ScAlN2 [R-3m], biaxially strained by +1.6% in the (0001) plane by PET-OMAD-S+D3(BJ) (machine-learned potential) -> atomic volume 9.7 A^3/atom
AlCo2Ag [P4/mmm] by DFT-PBEsol -> elastic constant C12 139.6 GPa, elastic constant C13 152.5 GPa, elastic constant C33 199.8 GPa, elastic constant C44 121.2 GPa, max. atomic spin moment ms 1.107 μ_B, VRH Poisson's ratio 0.327
TiNb2 [P-3m1] by DFT-PBEsol -> atomic volume 17.1 A^3/atom
tetragonal BaO2 [I4/mmm], +4.5% shear strain between [110] and [001] by DFT (r2SCAN) (remark: doubtful) -> minimum first-shell distance around Ba 2.685 Å
RbNa5 [P-3m1] by DFT (LDA) -> electronic density of states near the Fermi level (within about 0.4 eV) 0.543 states/eV per atom
frankdicksonite (BaF2) by LDA (VWN) -> effective mass of electrons 0.48 m₀
AlCu [P4/nmm] by DFT-PBEsol -> atomic volume 13.3 A^3/atom [observed: AlCu (C2/m): volume = 14.03 Å³/atom (diffraction)]
rock-salt SrO [Fm-3m], external pressure of 9 GPa by HSE06@PBE -> theoretical band-gap energy 4.99 eV [observed: SrO (Fm-3m) at ambient pressure: band gap = 5.8 eV]